When the (11-20) surface of TaP in P-6m2 (6.6 Å film) is calculated with GGA-PBEsol, the work function φ is 4.28 eV.
We ran r²SCAN+D3(BJ) on the (110) surface of zinc-blende HgSe in F-43m (6.6 Å film) and found that its electron affinity (EA) is 4.53 eV.
When a neutral vacant germanium site (VGe) (8-fold site) in MoGeSi in Pmn2_1 (24-site supercell) is calculated with GGA-PBE, the N(E) within ~0.4 eV of EF is 0.385 states/eV per atom.
When a GaAlInP3(11-20) slab in P3m1 (9.9 Å slab) is calculated with PBEsol+D3(BJ), the IP is 5.39 eV.
We ran GGA-PBEsol on TiNbSi4 in Amm2 and found that its cell length a is 3.577 Å, its lattice parameter b is 3.524 Å, its unit-cell parameter c is 13.58 Å, its volumetric mass density is 4.912 g/cm³, its mean NN distance is 2.502 Å and its shortest interatomic distance is 2.409 Å.
When a sheet of Bi2InSbTe3Se3 is calculated with PBE+D3, the electron affinity (EA) is 4.70 eV.
When a nitrogen-on-oxygen substitution (NO) (next to 2 Zr) in HZO (HfZrO4) in P-4m2 (on 1 of 16 sublattice sites) is calculated with GGA-PBEsol (remark: doubtful: it includes the strain energy of another functional's geometry), the energy of substitution is 5.52 eV.
When a TiNbGe2(100) slab in Cmmm (7.2 Å slab) is calculated with PET-OMAD-S (machine-learned potential), the surface energy σ is 1.84 J/m².
When a SnSiO4(100) slab in P-42_1m (9.1 Å slab) is calculated with PBEsol+D3(BJ) (remark: doubtful: it includes the strain energy of another functional's geometry), the surface energy σ is 1.51 J/m².
We ran GGA-PBE on β-tin and found that its N(E) within ~0.2 eV of EF is 0.499 states/eV per atom and its average electron speed at the Fermi level is 12.42 10⁵ m/s.
We ran GGA-PBEsol on the (110) surface of Mn2CoNi in P4/mmm (6.1 Å film) and found that its N(E) within ~0.2 eV of EF is 1.137 states/eV per atom, its spin polarization P close to the Fermi level is 20.95 % and its largest single-site spin moment (m_max) is 3.292 Bohr magnetons.
We ran DFT-LDA on a sheet of beta-GaS in P63/mmc (3 layers) and found that its electron affinity (EA) is 4.32 eV.
When a neutral vacant oxygen site (VO) (4-fold site) in a sheet of HAlO2 (32-site supercell) is calculated with GGA-PBEsol, the out-of-plane distance between the outermost atoms is 5.342 Å, the average outward relaxation of the first-neighbor shell around the defect is -0.033 Å and the largest displacement magnitude among host-lattice atoms is 0.114 Å.
When Cd5HgS3Te3 in Pm is calculated with GGA-PBE, the calculated highest occupied to lowest unoccupied eigenvalue gap is 0.119 eV.
When InGaSb2 in Cm is calculated with PET-OMat-S (machine-learned potential) (remark: without LO-TO splitting), the ω_max(Γ) is 128 1/cm.
We ran GGA-PBEsol on GaVS4 in Cmcm and found that its cell length a is 6.828 Å, its lattice parameter b is 10.01 Å, its unit-cell parameter c is 7.094 Å, its volumetric mass density is 3.410 g/cm³, its mean NN distance is 2.179 Å and its shortest interatomic distance is 2.073 Å.
When MgZn2Cd2O5 in Cm is calculated with optB88-vdW (remark: doubtful: it includes the strain energy of another functional's geometry), the ΔHf is -1.71 eV/atom.
When a neutral Zr interstitial in ZrO2 in P42/nmc (24-atom cell, Zr-rich) is calculated with GGA-PBEsol (remark: doubtful), the defect formation enthalpy ΔHf is 2.59 eV.
We ran r2SCAN meta-GGA on a neutral vacant sulfur site (VS) in a sheet of ZrSSe (vs. pure elements, 36 atoms/cell) and found that its defect formation enthalpy ΔHf is 3.34 eV.
When tin monoxide (SnO) in Pmn2_1 is calculated with PBE+D3(BJ), the V/N is 18.5 Å³/atom. In experiments on SnO (P4/nmm), the volume is 17.46 Å³/atom (diffraction).
When a γ-aluminum hydride(010) slab (3.7 Å slab) is calculated with HSE06@PBE, the calculated Eg is 4.42 eV. In the lab, bulk AlH3 (R-3c) shows an optical gap of 3.72 eV (powder, UV-vis diffuse reflectance absorption edge).
When a sheet of MoW2Se3Te3 is calculated with PW91 (remark: doubtful: the cell and its end members may not have kept one structure), the mixing energy relative to isostructural WSeTe and MoSeTe sheets is -1.664 meV atom⁻¹.
We ran PBEsol+SOC on B1 indium arsenide and found that its N(E) within ~0.2 eV of EF is 0.555 states/eV per atom and its average electron speed at the Fermi level is 8.308 10⁵ m/s.
When PtAu in P4/mmm is calculated with RPBE (remark: doubtful), the N(E) within ~0.4 eV of EF is 0.765 states/eV per atom.
When SnSi2N4 in P2_1/m is calculated with PET-OMAD-S (machine-learned potential) (remark: without LO-TO splitting), the ω_max(Γ) is 998 1/cm.
When a WMoGeSi3(010) slab in Amm2 (4.6 Å slab) is calculated with GGA-PBEsol, the surface energy σ is 2.24 J/m².
We ran GGA-PBEsol on pseudobrookite magnesium dititanate (remark: doubtful: it includes the strain energy of another functional's geometry) and found that its ΔHf is -3.11 eV/atom. Experimentally, MgTi2O5 (Cmcm) has a formation enthalpy of -2509 kJ/mol, or -3.251 eV/atom (298 K, NIST-JANAF thermochemical tables).
We ran HSEsol on K5Ba2Sb3 in I4/mmm and found that its calculated Eg is 1.05 eV.
When bcc silver is calculated with SevenNet-0 (machine-learned potential), the V/N is 18.1 Å³/atom. In the lab, Ag (Fm-3m) shows a volume of 17.05 Å³/atom (293 K, diffraction).
When a RbKCu2O4(010) slab in Amm2 (11.7 Å slab) is calculated with GGA-PBEsol, the surface energy σ is 0.24 J/m².
When WHfTi2O8 in P2 is calculated with r2SCAN meta-GGA (remark: doubtful: it includes the strain energy of another functional's geometry), the ΔHf is -3.07 eV/atom.
We ran GGA-PBEsol on D023 zirconium trialuminide in I4/mmm and found that its cell length a is 3.987 Å and its unit-cell parameter c is 17.18 Å. As measured, ZrAl3 (I4/mmm) has a = 4.011, c = 17.32 Å (ZrAl3 type (DO23)).